According to DFT-HSE06, ordered Ga0.6Al0.4As0.6Sb0.4 (space group Cm) has a computed width of the largest electronic gap close to E_F of 1.408 eV and a computed E_gap (HOMO-LUMO) of 1.408 eV.

According to DD-r2SCANH, a neutral O interstitial in Cs2U2O7 (space group C2/m) (33-atom cell) has a computed width of the largest electronic gap close to E_F of 4.396 eV and a computed E_gap (HOMO-LUMO) of 4.396 eV.

According to HSEsol, a neutral O vacancy in KAsSeO6 (space group P312) (27-atom cell) has a computed width of the largest electronic gap close to E_F of 3.795 eV and a computed E_gap (HOMO-LUMO) of 3.795 eV.

According to DFT-PBEsol, Si substituting for Al (site 4 of 5) in GaAl5P5As (space group P3m1) (1 in 20) has a computed width of the largest electronic gap close to E_F of 0.832 eV and a computed E_gap (HOMO-LUMO) of 0.000 eV.

According to DFT (LDA), ordered Ba0.5Sr0.5Hf0.5Zr0.5O3 (space group P21) has a computed width of the largest electronic gap close to E_F of 3.619 eV and a computed E_gap (HOMO-LUMO) of 3.619 eV.

At the HSE03 level, a 2D form of ordered Mg0.5Zn0.5Sn2O3 shows a computed width of the largest electronic gap close to E_F of 3.042 eV and a computed E_gap (HOMO-LUMO) of 3.042 eV.

According to r2SCAN0, Nb substituting for Sn in SrSnTeO6 (space group P312) (1 in 6) has a computed width of the largest electronic gap close to E_F of 3.542 eV, a computed E_gap (HOMO-LUMO) of 2.405 eV, a net spin magnetic moment per cell of 1 μB and a largest atomic spin magnetic moment of 0.550 μB.

At the DFT-r2SCAN level, CaAl2Te4 (space group I422) shows a computed width of the largest electronic gap close to E_F of 1.782 eV and a computed E_gap (HOMO-LUMO) of 1.782 eV.

At the CAM-B3LYP level, a neutral Rb vacancy in ordered Cs1.5Rb0.5HgSn (space group Pm) (32-atom cell) (remark: doubtful) shows a computed width of the largest electronic gap close to E_F of 2.191 eV and a computed E_gap (HOMO-LUMO) of 2.191 eV.

At the DFT-r2SCAN level, a neutral Ra interstitial in RaSrBr4 (space group R-3m) (24-atom cell) shows a computed width of the largest electronic gap close to E_F of 4.262 eV and a computed E_gap (HOMO-LUMO) of 0.050 eV.

According to CAM-B3LYP, substitutional Sb on the Bi site in Sr2Bi2O5 (space group P21/c) (1 in 8) has a computed width of the largest electronic gap close to E_F of 6.035 eV and a computed E_gap (HOMO-LUMO) of 6.035 eV.

According to DFT-PBEsol, a neutral Sr vacancy in SrLaCuTe3 (space group P-1) (36-atom cell) has a computed width of the largest electronic gap close to E_F of 0.523 eV and a computed E_gap (HOMO-LUMO) of 0.000 eV.

According to DD-r2SCANH, a neutral Sc vacancy (site 2 of 2) in YSc4AlN6 (space group P2/m) (24-atom cell) (remark: doubtful: the moment doesn't fit the electron count, so bands are partly filled on this k-mesh) has a computed width of the largest electronic gap close to E_F of 0.336 eV, a computed E_gap (HOMO-LUMO) of 0.000 eV, a net spin magnetic moment per cell of 2.25 μB and a largest atomic spin magnetic moment of 0.542 μB.

At the DD-PBE0 level, a neutral Mg vacancy in Mg3BN3 (space group P63/m) (28-atom cell) shows a computed width of the largest electronic gap close to E_F of 3.460 eV and a computed E_gap (HOMO-LUMO) of 3.460 eV.

At the DFT-HSE06 level, In2MnZnF6 (space group Fm-3m) shows a computed width of the largest electronic gap close to E_F of 3.709 eV, a computed E_gap (HOMO-LUMO) of 3.709 eV and a largest atomic spin magnetic moment of 4.465 μB.

According to SOGGA11, ordered Ga0.25Al0.75Sb (space group Pmm2) has a computed width of the largest electronic gap close to E_F of 0.674 eV and a computed E_gap (HOMO-LUMO) of 0.674 eV.

At the DFT-HSE06 level, substitutional Sn on the Ti site in TiVO3 (space group R-3) (1 in 8) shows a computed width of the largest electronic gap close to E_F of 1.746 eV, a computed E_gap (HOMO-LUMO) of 1.746 eV, a net spin magnetic moment per cell of 0.000 μB and a largest atomic spin magnetic moment of 2.298 μB.

At the rSCAN level, a 2D form of SnPtSe4 shows a computed width of the largest electronic gap close to E_F of 1.038 eV and a computed E_gap (HOMO-LUMO) of 1.038 eV.

At the DFT-HSE06 level, alpha-quartz GeO2 shows a computed width of the largest electronic gap close to E_F of 5.477 eV and a computed E_gap (HOMO-LUMO) of 5.477 eV. As measured, it has a band gap of 6.6 eV (hexagonal, quartz type).

According to r2SCANh, GeGa4Se7 (space group Pc) has a computed width of the largest electronic gap close to E_F of 2.612 eV and a computed E_gap (HOMO-LUMO) of 2.612 eV.

According to HSE03, substitutional As on the P site in Sn3PO4F3 (space group R3) (1 in 4) has a computed width of the largest electronic gap close to E_F of 4.658 eV and a computed E_gap (HOMO-LUMO) of 4.658 eV. Experimentally, Sn3PO4F3 (R3) has an optical gap of 4.31 eV (at room temperature, by diffuse reflectance, on a powder).

At the HSE06+D3(BJ) level, HfSn3S6Se2 (space group P3m1) shows a computed width of the largest electronic gap close to E_F of 1.136 eV and a computed E_gap (HOMO-LUMO) of 1.136 eV.

According to DFT-HSE06, substitutional H on the O site (3-fold site) in a sheet of PdSeO3 (1 in 18) (remark: doubtful: it relaxed to a cell whose proportions differ from the given one's by over 8%) has a computed width of the largest electronic gap close to E_F of 1.407 eV, a computed E_gap (HOMO-LUMO) of 1.407 eV, a net spin magnetic moment per cell of 1 μB and a largest atomic spin magnetic moment of 0.362 μB.

At the DSH level, B substituting for Al in In3Ga3Al2N8 (space group C222) (12.5% B) shows a computed width of the largest electronic gap close to E_F of 2.620 eV and a computed E_gap (HOMO-LUMO) of 2.620 eV.

At the DFT-HSE06 level, substitutional As on the Te site (site 1 of 2) in ordered PbSe0.625Te0.375 (space group C2/m) (1 in 9) shows a computed width of the largest electronic gap close to E_F of 0.734 eV and a computed E_gap (HOMO-LUMO) of 0.000 eV.

According to MGGAC, substitutional Te on the S site (3-fold site) in Al2S3 (space group I41md) (1 in 24) has a computed width of the largest electronic gap close to E_F of 3.702 eV and a computed E_gap (HOMO-LUMO) of 3.702 eV. Measurements on undoped Al2S3 (wurtzite) find a band gap of 4.1 eV (298 K).

At the GAM level, M'-LuTaO4 (space group P2/c) shows a computed width of the largest electronic gap close to E_F of 4.188 eV and a computed E_gap (HOMO-LUMO) of 4.188 eV.

According to DFT-PBEsol, substitutional B on the Ga site in chalcopyrite AgGaS2 (space group I-42d) (1 in 8) has a computed width of the largest electronic gap close to E_F of 1.123 eV and a computed E_gap (HOMO-LUMO) of 1.123 eV. Experiment gives undoped AgGaS2 (I-42d) a band gap of 2.64 eV (300 K, direct, absorption).

According to DD-RSH-CAM+SOC, CsAuTe (space group Pmma) has a computed width of the largest electronic gap close to E_F of 2.381 eV and a computed E_gap (HOMO-LUMO) of 2.381 eV.

At the DFT-HSE06 level, a sheet of YSiTe3 shows a computed width of the largest electronic gap close to E_F of 1.735 eV and a computed E_gap (HOMO-LUMO) of 1.735 eV.

At the HSEsol level, Sb substituting for S (site 1 of 2) in SrGa2S4 (space group Cccm) (1 in 32) shows a computed width of the largest electronic gap close to E_F of 1.633 eV, a computed E_gap (HOMO-LUMO) of 1.274 eV, a net spin magnetic moment per cell of 1 μB and a largest atomic spin magnetic moment of 0.493 μB. As measured, undoped SrGa2S4 (orthorhombic, Fddd) has a band gap of 4.4 eV.

At the DFT-HSE06 level, MgHgZn4S6 (space group P3m1) shows a computed width of the largest electronic gap close to E_F of 2.055 eV and a computed E_gap (HOMO-LUMO) of 2.055 eV.